{"compound": "beta-HgS", "space_group": "F-43m", "system": "+1.2% uniaxial strain along [110]", "expt.": "unstrained HgS (F-43m): volume 25.05 Å³/atom (diffraction)", "method": "PBEsol", "cell volume per atom [Å^3/atom]": 25.6}
{"compound": "monoclinic PuNaKCl6", "space_group": "Cm", "method": "PBEsol", "cell volume per atom [Å^3/atom]": 28.9}
{"compound": "tetragonal InK2CsBr4", "space_group": "I4/mmm", "system": "at 4 gigapascals", "method": "HSE06", "cell volume per atom [Å^3/atom]": 33.9}
{"compound": "hexagonal Ni7Ti", "space_group": "P-6m2", "method": "LDA", "cell volume per atom [Å^3/atom]": 10.5}
{"compound": "VCr7", "space_group": "I4/mmm", "system": "at 6 GPa", "method": "HSE06", "cell volume per atom [Å^3/atom]": 11.1}
{"compound": "tetragonal CuNi5", "space_group": "P4/mmm", "method": "r2SCAN", "cell volume per atom [Å^3/atom]": 10.7}
{"compound": "Au2Pt7", "space_group": "P-31m", "method": "MACE-MPA-0 (machine-learned potential)", "cell volume per atom [Å^3/atom]": 16.1}
{"compound": "tetragonal CuMnV10Si4", "space_group": "I-42m", "system": "at 5 gigapascals", "method": "r2SCAN", "cell volume per atom [Å^3/atom]": 12.2}
{"compound": "TiAl8", "space_group": "I4/mmm", "method": "optPBE-vdW", "cell volume per atom [Å^3/atom]": 16.6}
{"compound": "hexagonal Na2Zn2GeSn", "space_group": "P-6m2", "method": "LDA", "cell volume per atom [Å^3/atom]": 19.4}
{"compound": "orthorhombic BaSiO3", "method": "r2SCAN", "cell volume per atom [Å^3/atom]": 16.1}
{"compound": "body-centered cubic Pb", "system": "ε_[001] = -0.5%, uniaxial", "expt.": "unstrained Pb (Fm-3m): volume 30.32 Å³/atom (diffraction)", "method": "r2SCAN", "cell volume per atom [Å^3/atom]": 31.1}
{"compound": "tetragonal Ga2In", "space_group": "I4/mmm", "system": "(001)-plane biaxial strain: +3%", "method": "HSE12s", "remark": "doubtful: the k-mesh, or the interpolation on it, may be too coarse", "cell volume per atom [Å^3/atom]": 22.1}
{"compound": "orthorhombic InScLi2S4", "space_group": "P2221", "method": "MACE-MPA-0 (machine-learned potential)", "cell volume per atom [Å^3/atom]": 23.5}
{"compound": "hexagonal Al3Co2W3", "space_group": "P-62m", "system": "(11-20)-plane biaxial strain: +1.2%", "method": "HISS", "cell volume per atom [Å^3/atom]": 14.1}
{"compound": "AgGaClBr3", "space_group": "P1", "method": "r2SCAN", "cell volume per atom [Å^3/atom]": 32.2}
{"compound": "monoclinic ZrW2S5Te", "space_group": "Cm", "method": "PET-MAD-S 1.6+D3(BJ) (machine-learned potential)", "cell volume per atom [Å^3/atom]": 20.9}
{"compound": "monoclinic VMgSbO6", "space_group": "Cm", "method": "r2SCAN", "cell volume per atom [Å^3/atom]": 11.6}
{"compound": "trigonal Ti4S6SeTe", "space_group": "P3m1", "method": "r²SCAN+rVV10", "cell volume per atom [Å^3/atom]": 20.6}
{"compound": "tetragonal BiLi3O4", "space_group": "I-42m", "method": "r²SCAN-L", "cell volume per atom [Å^3/atom]": 11.8}
{"compound": "fluorite-type SnO2", "expt.": "SnO2 (P42/mnm): volume 11.92 Å³/atom (diffraction)", "method": "PET-OMat-S (machine-learned potential)", "cell volume per atom [Å^3/atom]": 11.4}
{"compound": "monoclinic AlAgSeSO8", "space_group": "C2/m", "system": "C2/m-type order, 100% pairs of dissimilar atoms", "method": "MACE-MPA-0+D3(BJ) (machine-learned potential)", "cell volume per atom [Å^3/atom]": 13.0}
{"compound": "tetragonal In2Cu3Sb", "space_group": "P4/mmm", "method": "OFR2", "cell volume per atom [Å^3/atom]": 17.4}
{"compound": "rhombohedral CdTe", "space_group": "R-3m", "expt.": "CdTe (F-43m): volume 34.01 Å³/atom (diffraction)", "method": "r²SCAN+D3(BJ)", "cell volume per atom [Å^3/atom]": 32.7}